First-principles data

r2SCAN gives tetragonal Ir2Pd4Ge (P4/mmm) a theoretical density of 13.62 g/cm^3, an energy above the lowest-energy combination of other phases of 237 meV atom⁻¹, a crystal binding energy relative to isolated atoms of 4.95 eV per atom and an electronic DOS g(E_F) of 0.53 per eV per atom.
r2SCAN predicts that AgScS2 (R-3m) has a G-modulus of 14 GPa and an elastic modulus (E) of 39 GPa.
r2SCAN+rVV10 gives a (001)-oriented orthorhombic KNaAl2Sb8 surface (Pmn21) (remark: may be polar) an E_surf of 0.6 J m⁻².
r2SCAN gives a (10-10)-oriented trigonal Mn3Ni2Rh surface (P-3m1) an E_vac − E_F of 4.1 eV.
r2SCAN predicts that a (112)-oriented tetragonal Tc5Si3 surface (I4/mcm) has an E_surf of 2.3 J m⁻².
r2SCAN+rVV10 gives a (01-12)-oriented rhombohedral Pt2B surface (R-3m) an E_surf of 1.5 J m⁻².
anisotropic Eliashberg theory in r2SCAN gives Zr2Nb2Zn (I4/mmm) (spin-orbit: if heavy) a T_c (anisotropic Eliashberg, r2SCAN, any SOC correction included) of 10.3 K.
r2SCAN+D4 predicts that monoclinic HgCN2 (P21/c) has a mean atomic volume of 15 A^3/atom. In the lab, it shows a volume of 15.25 Å³/atom (diffraction).